Calculated properties

HSE predicts that orthorhombic Cs2Te in Pnma has a computed direct gap E_g^dir of 2.65 eV and a computed E_g^SOC of 2.51 eV. Measurements on it find a band gap of 3.3 eV.
HSEsol predicts that trigonal Cd2ScTaO6 in P-31c has a computed direct gap E_g^dir of 4.47 eV, a density ρ of 7.36 g/cm³ and a decomposition energy (negative if stable) of 50 meV/atom.
HSE gives monoclinic Ac3AlO6 in P21/c a computed direct gap E_g^dir of 5.43 eV and a computed E_g^SOC of 5.20 eV.
HSE predicts that cubic InAl3P4 in P-43m has a computed direct gap E_g^dir of 2.40 eV, a density ρ of 3.06 g/cm³ and a decomposition energy (negative if stable) of 13 meV/atom.
HSE predicts that trigonal Si16O31 in P312 has a computed direct gap E_g^dir of 6.58 eV.
HSE gives iridarsenite (IrAs2) in P21/c a computed direct gap E_g^dir of 1.59 eV and a computed E_g^SOC of 1.30 eV. Experiment gives it an optical gap of 1.0 eV (arsenopyrite type, powder, 298 K, approximate value, diffuse reflectance).
HSE predicts that monoclinic TaAsO4 in P21/c has a computed direct gap E_g^dir of 3.87 eV and a computed E_g^SOC of 3.86 eV.
HSE predicts that G-La2Si2O7 has a computed direct gap E_g^dir of 6.94 eV.
r²SCAN+rVV10 predicts that monoclinic HfCl4 in P2/c has a computed direct gap E_g^dir of 4.34 eV.
HSE gives monoclinic Cd2Be3Se5 in C2 a computed direct gap E_g^dir of 3.15 eV and a computed E_g^SOC of 3.02 eV.
HSE predicts that LiZnAsS4 in I-4 has a computed direct gap E_g^dir of 3.36 eV.
r²SCAN predicts that monoclinic Na2CaMg(PO4)2 in P21/c has a computed direct gap E_g^dir of 6.12 eV.
HSE predicts that Ti2GeO6 in P321 has a computed direct gap E_g^dir of 4.09 eV.
HSE predicts that low-temperature monoclinic BaBiO3 in P21/c has a computed direct gap E_g^dir of 1.79 eV.
HSE predicts that cubic Mg3Ga6Al4Sn3P16 in P-43n has a computed direct gap E_g^dir of 2.34 eV and a computed E_g^SOC of 2.31 eV.
HSE gives rhombohedral Al16Sb19 in R3 a computed direct gap E_g^dir of 1.21 eV and a computed E_g^SOC of 0.99 eV.
HSE predicts that orthorhombic MgSO4 in Pnma has a computed direct gap E_g^dir of 7.85 eV, a density ρ of 2.89 g/cm³ and a decomposition energy (negative if stable) of -63 meV/atom. In the lab, MgSO4 (phase not stated) shows a density of 2.96 g/cm³.
r²SCAN+rVV10 predicts that tetragonal AgGaTe2 in I-42d has a computed direct gap E_g^dir of 0.78 eV. In experiments on it, the band gap is 1.32 eV.
HSE gives monoclinic AgPHSF in P21/c a computed direct gap E_g^dir of 3.38 eV.
HSE predicts that Sr3SbBr3 in I4132 has a computed direct gap E_g^dir of 2.36 eV.
HSE predicts that tetragonal BaAuH in P4/nmm has a computed direct gap E_g^dir of 1.23 eV and a computed E_g^SOC of 1.09 eV.
HSE predicts that rhombohedral In4Ga3O9(AsO4) in R3 has a computed direct gap E_g^dir of 2.62 eV and a computed E_g^SOC of 2.62 eV.
HSE predicts that monoclinic Ca2Eu(BO3)2 in C2/c has a computed direct gap E_g^dir of 2.84 eV and a computed E_g^SOC of 2.68 eV.
HSE06+D3 predicts that PbS in Pnma has a computed direct gap E_g^dir of 1.70 eV, a computed E_g^SOC of 1.34 eV, a density ρ of 7.97 g/cm³ and a decomposition energy (negative if stable) of 13 meV/atom. Experimentally, PbS (cubic, Fm-3m) has a band gap of 0.41 eV (298 K). Experimentally, PbS (galena, Fm-3m) has a density of 7.58 g/cm³ (specific gravity). Experimentally, PbS (rocksalt, Fm-3m) has a smallest direct gap of 0.41 eV (300 K).
HSE predicts that orthorhombic IrVO4 in Cmcm has a computed direct gap E_g^dir of 2.04 eV, a density ρ of 6.90 g/cm³ and a decomposition energy (negative if stable) of 17 meV/atom.
HSE predicts that orthorhombic Tl2TiO5 in Pnma has a computed direct gap E_g^dir of 1.61 eV, a computed E_g^SOC of 1.46 eV, a density ρ of 8.40 g/cm³ and a decomposition energy (negative if stable) of 68 meV/atom.
HSE predicts that orthorhombic GaAlO3 in Pna21 has a computed direct gap E_g^dir of 5.45 eV and a computed E_g^SOC of 5.45 eV. Experimentally, GaAlO3 (alloy, R-3c) has a band gap of 6.45 eV (film, XPS energy-loss onset).
HSE predicts that triclinic La6TeI10 in P-1 has a computed direct gap E_g^dir of 0.66 eV.
HSE gives wolframite-type GaTaO4 in P2/c a computed direct gap E_g^dir of 5.41 eV and a density ρ of 8.22 g/cm³.
HSE predicts that triclinic CsRbTeCl2F4 in P-1 has a computed direct gap E_g^dir of 5.16 eV and a computed E_g^SOC of 4.98 eV.
HSE predicts that LaGeAsO6 in P312 has a computed direct gap E_g^dir of 6.07 eV and a computed E_g^SOC of 5.83 eV.
HSE predicts that cubic MgBeAlF7 in P213 has a computed direct gap E_g^dir of 9.52 eV, a density ρ of 2.34 g/cm³ and a decomposition energy (negative if stable) of 31 meV/atom.